DFT results

According to r²SCAN+rVV10, Ag12AlGa5 (space group P-62m) has a volume per atom of 16.4 Å³ per atom. At the BEEF-vdW level, half-Heusler TiRhSb (space group F-43m) shows a volume per atom of 19.4 Å³ per atom. At the DFT (r2SCAN) level, LaPtSi$_2$ (space group Cmcm, No. 63) shows a volume per atom of 19.7 Å³ per atom. At the DFT (r2SCAN) level, YLu$_2$AlN (space group P4/mmm, No. 123) shows a volume per atom of 20.4 Å³ per atom. At the r²SCAN+SOC level, Y$_6$AsS$_5$ (space group C2/m, No. 12) shows a volume per atom of 21.7 Å³ per atom. At the PET-MAD-S 1.6 (machine-learned potential) level, Ba$_2$Mg$_2$AsPH$_2$ (space group P31m, No. 157) shows a volume per atom of 22.0 Å³ per atom. At the DFT-PBEsol level, GdOs2Si2 (space group I4/mmm) shows a volume per atom of 16.5 Å³ per atom. According to GFN1-xTB (tight binding), Pb5STe3Se (space group Imm2) has a volume per atom of 27.8 Å³ per atom. According to DFT (r2SCAN), Fr$_2$NaAgS$_2$ (space group C2/m, No. 12) has a volume per atom of 35.9 Å³ per atom. At the DFT-PBEsol level, TiVC$_2$ (space group P6$_3$/mmc, No. 194) shows a volume per atom of 9.3 Å³ per atom. At the SevenNet-l3i5 (machine-learned potential) level, La$_2$GeS$_5$ (space group Pbam, No. 55) shows a volume per atom of 21.9 Å³ per atom. In experiments on La2GeS5 (P21/c), the volume is 23.47 Å³/atom (diffraction). At the SevenNet-0 (machine-learned potential) level, SrZn$_2$ (space group P6$_3$/mmc, No. 194) shows a volume per atom of 23.1 Å³ per atom. In the lab, SrZn2 (Imma) shows a volume of 24.28 Å³/atom (diffraction). According to SevenNet-l3i5 (machine-learned potential), MgRuNiAl (space group F-43m, No. 216) has a volume per atom of 13.6 Å³ per atom. At the DFT (r2SCAN) level, FePdPt$_3$ (space group Cm, No. 8) shows a volume per atom of 14.8 Å³ per atom. According to SevenNet-0 (machine-learned potential), ScIrRuAs$_2$ (space group F222, No. 22) has a volume per atom of 17.1 Å³ per atom. At the PET-OMAD-S (machine-learned potential) level, ZrRh (space group Cmcm, No. 63) shows a volume per atom of 17.6 Å³ per atom. In experiments on ZrRh (Pm-3m), the volume is 17.89 Å³/atom (diffraction). According to PET-MAD-S 1.6 (machine-learned potential), K$_4$Hf$_3$TiS$_8$ (space group R-3m, No. 166) has a volume per atom of 21.6 Å³ per atom. According to DFT-PBEsol, Ga13CN (space group R3m) has a volume per atom of 19.1 Å³ per atom. At the r²SCAN+SOC level, TiTa2Nb2 (space group C2/m) shows a volume per atom of 17.8 Å³ per atom. According to DFT (r2SCAN), BaSiO$_3$ (space group R-3m, No. 166) has a volume per atom of 11.8 Å³ per atom. At the DFT-PBEsol level, V$_3$W$_2$Al (space group P4/mmm, No. 123) shows a volume per atom of 14.2 Å³ per atom. According to DFT (r2SCAN), LaCoPb$_2$Si (space group Fmm2, No. 42) has a volume per atom of 23.0 Å³ per atom. According to rev-vdW-DF2, Sb$_2$SnTeSe$_4$ (space group P1, No. 1) has a volume per atom of 32.9 Å³ per atom. According to DFT (r2SCAN), monoclinic BaCoO8Te2 (space group C2/m, monoclinic) has a volume per atom of 16.2 Å³ per atom. At the PET-OMat-S (machine-learned potential) level, AuCu3-type UPb$_3$ (remark: not the ground state) shows a volume per atom of 28.6 Å³ per atom. Experimentally, it has a volume of 27.49 Å³/atom (diffraction). According to DFT-PBEsol, HfTa$_3$Mn$_2$Au$_{18}$ (space group I4mm, No. 107) has a volume per atom of 17.2 Å³ per atom. At the OFR2 level, ZnCd5S2SeTe3 (space group Cm) shows a volume per atom of 28.8 Å³ per atom. According to DFT-PBEsol, Cr12Fe2Ru (space group I4/m) has a volume per atom of 11.2 Å³ per atom. At the DFT (r2SCAN) level, SrPdSb (space group P63/mmc) shows a volume per atom of 27.5 Å³ per atom. According to DFT (r2SCAN), Rh$_2$B (space group Pnnm, No. 58) has a volume per atom of 11.9 Å³ per atom. At the Stillinger-Weber (force field) level, Cd$_4$HgS$_3$Se$_2$ (space group Imm2, No. 44) shows a volume per atom of 26.0 Å³ per atom. At the DFT (r2SCAN) level, Ca4Al2N (space group I41/amd) shows a volume per atom of 23.9 Å³ per atom.